formula; space group; system; method; remark; result; lab value
orthorhombic CuLaS₂; Pmma; -; r²SCAN; -; formation energy -1.56 eV per atom; -
monoclinic In₂LaCs₃S₆; Cm; -; PBEsol; -; electron effective mass 0.30 electron masses; -
AlB2-type ZrB₂; -; ε_biax = +1% in the (101̄0) plane; r²SCAN; -; "lattice constant c 3.588 Å; density 5.971 g/cm³; mean distance to the nearest neighbour 2.066 Å; shortest distance from Zr to its first shell of neighbours 2.559 Å; longest distance from Zr to its first shell of neighbours 2.570 Å; strain normal to the (10-10) plane -0.283 %"; unstrained ZrB2 (P6/mmm): a = 3.167, c = 3.529 Å, density = 6.11 g/cm³ (theoretical density)
NaCl-type LaS; -; -; rev-vdW-DF2; -; volume 25.0 Å³ per atom; volume = 25.08 Å³/atom (diffraction)
cubic Co₄MnGd; F4̄3m; -; LDA+U+SOC; not the ground state; magnetic moment 2.63 μB per atom; -
tetragonal In₂Cu₂Sr; I4/mmm; -; r²SCAN; -; resistivity times mean free path, ρλ (along c) 16.08 10⁻¹⁶ Ω m²; -
monoclinic Zn₂CaPCl₃; Pm; -; DD-PBE0; -; calculated smallest direct gap 3.591 eV; -
rhombohedral Y₂BaSi₆; R3̄m; -; HSE06; -; calculated band gap 0.00 eV; -
monoclinic GaTlCdSe₂Te₂; C2; -; r²SCAN; -; lowest optical phonon at the zone centre (negative if imaginary) 42.65 cm⁻¹; -
cubic AlZnAgSc; F4̄3m; ε_biax = +3% in the (001) plane; r²SCAN; -; calculated band gap 0.00 eV; -
rhombohedral Ca₄N₂HI; R3̄m; -; r2SCAN+SOC; -; calculated smallest direct gap 2.643 eV; -
monoclinic InZnAgS₃; Cm; -; r2SCAN+D4; -; electron effective mass 0.15 electron masses; -
orthorhombic NiIrLa; Imma; -; PBEsol; -; "lowest optical phonon at the zone centre (negative if imaginary) 78.57 cm⁻¹; electron-phonon coupling constant λ 0.363; electrons' mean free path at 300 K 4.173 nm"; -
orthorhombic HfSr₂Te₄; Pbam; -; r²SCAN; -; electron effective mass 0.46 electron masses; -
tetragonal Ga₄V₂Ag; I4/mmm; -; PBEsol; -; density of states within about 0.2 eV of the Fermi level 0.610 states/eV per atom; -
orthorhombic Mo₄CoNb; Cmm2; -; PBEsol; -; lowest optical phonon at the zone centre (negative if imaginary) -53.85 cm⁻¹; -